Calculated properties

Within DFT (r2SCAN), Ba₃Mn₂O₅ in Immm is found to have a volume of 16.5 Å3/atom.
B₂InN₃ in P6₃/m was studied in rVV10, where its volume equals 11.5 Å3/atom.
Within WC, Ge₃SSn₃Te₅ in Cm is found to have a volume of 28.1 Å3/atom.
Within DFT (r2SCAN), Pb2SeS in P4/mmm (-1.5% biaxial strain in the (001) plane) is found to have a volume of 27.4 Å3/atom.
Within PET-OMat-S (machine-learned potential), MoPd₃Si₅ in P3m1 is found to have a volume of 16.4 Å3/atom.
Within DFT (r2SCAN), Al₃Ta₂Zn₃ in Pmmm is found to have a volume of 15.1 Å3/atom.
Within OFR2, delta-tantalum(III) nitride in Fm3̄m is found to have a volume of 10.6 Å3/atom. Experiment gives TaN (P6/mmm) a volume of 11.28 Å³/atom (diffraction).
AuIn in Pnma (+2.4% uniaxial strain along [100]) was studied in hybrid DFT (HSE06), where its volume equals 21.3 Å3/atom.
CoFe₄Mn₃ in P2/m (at 5 GPa) was studied in DFT (PBEsol), where its volume equals 10.5 Å3/atom.
Ga₃Pt₄Y₂Zn in P4̄m2 (-3.6% uniaxial strain along [110]) was studied in mBEEF, where its volume equals 17.6 Å3/atom.
Within DFT (r2SCAN), AgAl₃P₂Se₂ in P4̄m2 is found to have a volume of 22.5 Å3/atom.
Within HISS, CoNi₃Si₄Ta₄ in Pmm2 is found to have a volume of 14.7 Å3/atom.